Formula & Space group & System & Functional & Remark & Result & expt. \\
\hline
SrHg2SnO5 & P3m1 & - & r²SCAN+D3(BJ) & - & theoretical density 9.233 g/cm^3; avg. NN distance r$_{NN}$ 2.354 angstrom; lattice parameter a 3.482 angstrom; cell parameter along the c axis 11.78 angstrom; average distance from the Sr site to its 6 nearest neighbors 2.508 angstrom & - \\
SiGe$_2$P$_4$ & P2$_1$/m & - & DFT (r2SCAN) & - & theoretical density 3.091 g/cm^3; avg. NN distance r$_{NN}$ 2.278 angstrom; lattice parameter a 9.853 angstrom; b lattice parameter 3.741 angstrom; cell parameter along the c axis 9.923 angstrom; cell angle beta (conventional cell) 119.2 ° & - \\
ZrS$_2$ (zirconium disulphide) & P2$_1$/c & - & DFT-PBEsol & - & theoretical density 4.333 g/cm^3; avg. NN distance r$_{NN}$ 2.519 angstrom; lattice parameter a 6.043 angstrom; b lattice parameter 6.340 angstrom; cell parameter along the c axis 6.300 angstrom; cell angle beta (conventional cell) 99.31 ° & ZrS2 (P-3m1): density 3.82 g/cm³ (pycnometry) \\
Cd2SSe & Amm2 & - & rVV10 & - & theoretical density 5.749 g/cm^3; avg. NN distance r$_{NN}$ 2.718 angstrom; lattice parameter a 3.943 angstrom; b lattice parameter 3.876 angstrom; cell parameter along the c axis 12.70 angstrom; average distance from the Cd site to its 5 nearest neighbors 2.780 angstrom & - \\
AlNbO$_4$ (aluminum orthoniobate) & P2$_1$ & - & DFT-PBEsol & - & theoretical density 5.208 g/cm^3; avg. NN distance r$_{NN}$ 1.902 angstrom; lattice parameter a 4.890 angstrom; b lattice parameter 4.722 angstrom; cell parameter along the c axis 5.119 angstrom; cell angle beta (conventional cell) 97.28 ° & - \\
Sn$_2$PbS$_3$ & P-3m1 & - & DFT-PBE & - & theoretical density 5.815 g/cm^3; avg. NN distance r$_{NN}$ 2.941 angstrom; lattice parameter a 4.176 angstrom; cell parameter along the c axis 10.22 angstrom; average distance from the Pb site to its 6 nearest neighbors 2.993 angstrom & - \\
akimotoite (MgSiO3) & R-3 & - & DFT-PBE & - & theoretical density 3.675 g/cm^3; avg. NN distance r$_{NN}$ 1.830 angstrom; lattice parameter a 4.784 angstrom; cell parameter along the c axis 13.73 angstrom; closest interatomic contact involving magnesium 2.012 angstrom & density 3.795 g/cm³ (ilmenite structure, 298 K), a = 4.746, c = 13.511 Å (akimotoite (ilmenite type), 298 K, X-ray diffraction) \\
TaNbS2Se2 & P3m1 & - & r²SCAN+D3(BJ) & - & theoretical density 6.580 g/cm^3; avg. NN distance r$_{NN}$ 2.522 angstrom; lattice parameter a 3.390 angstrom; cell parameter along the c axis 25.15 angstrom; average distance from the Nb site to its 6 nearest neighbors 2.509 angstrom & - \\
ordered Ta$_{0.5}$Nb$_{0.5}$N & P-6m2 & P-6m2 order with 25% unlike pairs & DFT-PBEsol & - & theoretical density 12.02 g/cm^3; avg. NN distance r$_{NN}$ 2.189 angstrom; lattice parameter a 2.951 angstrom; cell parameter along the c axis 22.12 angstrom & - \\
LiZnN (lithium zinc nitride) & P-43m & - & DFT (LDA) & - & theoretical density 4.974 g/cm^3; avg. NN distance r$_{NN}$ 2.102 angstrom; lattice parameter a 4.867 angstrom & LiZnN (antifluorite type, F-43m): density 4.61 g/cm³ \\
Sc2Sb2Se3Te3 & R3m & - & PBE+D3(BJ) & - & theoretical density 5.878 g/cm^3; avg. NN distance r$_{NN}$ 2.827 angstrom; lattice parameter a 4.017 angstrom; cell parameter along the c axis 57.81 angstrom; average distance from the Sc site to its 6 nearest neighbors 2.782 angstrom & - \\
LiRh & P-6m2 & - & DFT-PBE & - & theoretical density 6.812 g/cm^3; avg. NN distance r$_{NN}$ 2.665 angstrom; lattice parameter a 2.665 angstrom; cell parameter along the c axis 4.354 angstrom; average distance from the Rh site to its 12 nearest neighbors 2.665 angstrom & a = 2.649, c = 4.357 Å (WC type) \\
WTiP$_2$Cl$_2$ & P-6m2 & - & rev-vdW-DF2 & - & theoretical density 5.840 g/cm^3; avg. NN distance r$_{NN}$ 2.537 angstrom; lattice parameter a 3.002 angstrom; cell parameter along the c axis 13.28 angstrom; average distance from the Ti site to its 6 nearest neighbors 2.540 angstrom & - \\
GaAs (gallium monoarsenide) & - & +4.5% uniaxial strain along [110] & DFT-PBE & - & theoretical density 4.935 g/cm^3; avg. NN distance r$_{NN}$ 2.491 angstrom; shortest As nearest-neighbour distance 2.491 angstrom; longest As bond length in the first coordination shell 2.532 angstrom; average transverse strain -0.940 % & unstrained GaAs (F-43m): density 5.32 g/cm³ (semi-insulating) \\
HfSe$_2$ (hafnium(IV) selenide) & P2$_1$/c & - & DFT-PBEsol & - & theoretical density 8.335 g/cm^3; avg. NN distance r$_{NN}$ 2.645 angstrom; lattice parameter a 6.241 angstrom; b lattice parameter 6.648 angstrom; cell parameter along the c axis 6.525 angstrom; cell angle beta (conventional cell) 97.98 ° & HfSe2 (P-3m1): density 7.46 g/cm³ \\
Ba$_2$NbSnO$_6$ & Pmm2 & - & DFT-PBE & - & theoretical density 6.449 g/cm^3; avg. NN distance r$_{NN}$ 2.205 angstrom; lattice parameter a 4.195 angstrom; b lattice parameter 8.467 angstrom; cell parameter along the c axis 4.221 angstrom; average distance from the Nb site to its 5 nearest neighbors 2.021 angstrom & - \\
TiSeTe & P63mc & - & PBE+D3(BJ) & - & theoretical density 5.929 g/cm^3; avg. NN distance r$_{NN}$ 2.624 angstrom; lattice parameter a 3.554 angstrom; cell parameter along the c axis 13.03 angstrom; average distance from the Ti site to its 6 nearest neighbors 2.669 angstrom & TiSeTe (CdI2 type, P-3m1): density 5.79 g/cm³ (X-ray diffraction) \\
Ge3SSeTe & P3m1 & - & DFT (r2SCAN) & - & theoretical density 5.244 g/cm^3; avg. NN distance r$_{NN}$ 2.654 angstrom; lattice parameter a 3.964 angstrom; cell parameter along the c axis 10.62 angstrom; average distance from the Ge site to its 6 nearest neighbors 2.916 angstrom & - \\
AlTaNbMo$_3$ & Cmm2 & - & DFT (LDA) & - & theoretical density 10.41 g/cm^3; avg. NN distance r$_{NN}$ 2.691 angstrom; lattice parameter a 3.209 angstrom; b lattice parameter 4.461 angstrom; cell parameter along the c axis 13.12 angstrom; average distance from the Al site to its 14 nearest neighbors 2.869 angstrom & - \\
TaSrSe2 & P-6m2 & - & DFT-PBEsol & - & theoretical density 6.911 g/cm^3; avg. NN distance r$_{NN}$ 2.715 angstrom; lattice parameter a 3.579 angstrom; cell parameter along the c axis 9.239 angstrom; average distance from the Sr site to its 2 nearest neighbors 3.020 angstrom & - \\
RbO4Cl & F-43m & +2.4% biaxial strain in the (001) plane & DFT-PBE & - & theoretical density 2.484 g/cm^3; avg. NN distance r$_{NN}$ 1.764 angstrom; shortest Cl nearest-neighbour distance 1.471 angstrom; longest Cl bond length in the first coordination shell 1.471 angstrom; out-of-plane strain ε$_⊥$ for the (001) orientation -1.784 % & unstrained RbO4Cl (Pnma): density 3.04 g/cm³ (298 K) \\
Cs$_2$YAgCl$_6$ & Fm-3m & +2% biaxial strain in the (001) plane & DFT-PBEsol & - & theoretical density 3.724 g/cm^3; avg. NN distance r$_{NN}$ 2.830 angstrom; shortest Cl nearest-neighbour distance 2.581 angstrom; longest Cl bond length in the first coordination shell 2.770 angstrom; out-of-plane strain ε$_⊥$ for the (001) orientation -1.875 % & - \\
ordered In$_{0.5}$Al$_{0.5}$P & Ima2 & - & DFT-PBE & - & theoretical density 3.603 g/cm^3; avg. NN distance r$_{NN}$ 2.431 angstrom; lattice parameter a 8.098 angstrom; b lattice parameter 8.104 angstrom; cell parameter along the c axis 11.45 angstrom & - \\
ordered SnW$_{0.5}$Mo$_{0.5}$Se$_4$ & Imm2 & - & r²SCAN+rVV10 & - & theoretical density 6.863 g/cm^3; avg. NN distance r$_{NN}$ 2.633 angstrom; lattice parameter a 3.534 angstrom; b lattice parameter 25.69 angstrom; cell parameter along the c axis 6.125 angstrom; average distance from the Sn site to its 6 nearest neighbors 2.685 angstrom & - \\
HfSnTe4 & P-3m1 & - & PBE+D3(BJ) & - & theoretical density 7.444 g/cm^3; avg. NN distance r$_{NN}$ 2.909 angstrom; lattice parameter a 3.991 angstrom; cell parameter along the c axis 13.06 angstrom; average distance from the Te site to its 3 nearest neighbors 2.909 angstrom & - \\
Fe$_2$Mn$_2$Ni & I4mm & - & DFT-PBEsol & not the ground state & theoretical density 8.493 g/cm^3; avg. NN distance r$_{NN}$ 2.401 angstrom; lattice parameter a 2.796 angstrom; cell parameter along the c axis 14.02 angstrom; average distance from the Mn site to its 14 nearest neighbors 2.582 angstrom & - \\
CaTaO3 & Pm-3m & -0.75% uniaxial strain along [110] & DFT-PBEsol & - & theoretical density 7.058 g/cm^3; avg. NN distance r$_{NN}$ 2.154 angstrom; shortest Ca nearest-neighbour distance 2.798 angstrom; longest Ca bond length in the first coordination shell 2.836 angstrom; average transverse strain 0.323 % & - \\
Pb$_3$SnTi$_2$O$_9$ & P4mm & - & DFT-PBE & - & theoretical density 7.495 g/cm^3; avg. NN distance r$_{NN}$ 2.038 angstrom; lattice parameter a 3.866 angstrom; cell parameter along the c axis 14.53 angstrom; average distance from the Sn site to its 5 nearest neighbors 2.052 angstrom & - \\
SrCaPb2O6 & Imm2 & - & DFT (LDA) & - & theoretical density 7.566 g/cm^3; avg. NN distance r$_{NN}$ 2.193 angstrom; lattice parameter a 5.840 angstrom; b lattice parameter 8.241 angstrom; cell parameter along the c axis 5.820 angstrom; average distance from the Pb site to its 6 nearest neighbors 2.156 angstrom & - \\
NaH & Fm-3m & - & DFT-PBEsol & - & theoretical density 1.451 g/cm^3; avg. NN distance r$_{NN}$ 2.395 angstrom; lattice parameter a 4.789 angstrom; average distance from the H site to its 6 nearest neighbors 2.395 angstrom & density 1.38 g/cm³ (rock salt, direct determination), a = 4.881 Å (powder, 300 K) \\
RuCo$_3$ & Cmmm & - & DFT-PBE & - & theoretical density 9.854 g/cm^3; avg. NN distance r$_{NN}$ 2.541 angstrom; lattice parameter a 5.095 angstrom; b lattice parameter 7.235 angstrom; cell parameter along the c axis 2.541 angstrom; average distance from the Ru site to its 12 nearest neighbors 2.549 angstrom & - \\
AlCu & Pmmn & - & DFT-PBEsol & - & theoretical density 5.683 g/cm^3; avg. NN distance r$_{NN}$ 2.490 angstrom; lattice parameter a 2.844 angstrom; b lattice parameter 3.646 angstrom; cell parameter along the c axis 5.102 angstrom; average distance from the Al site to its 12 nearest neighbors 2.673 angstrom & AlCu (body-centered orthorhombic): density 5.13 g/cm³ \\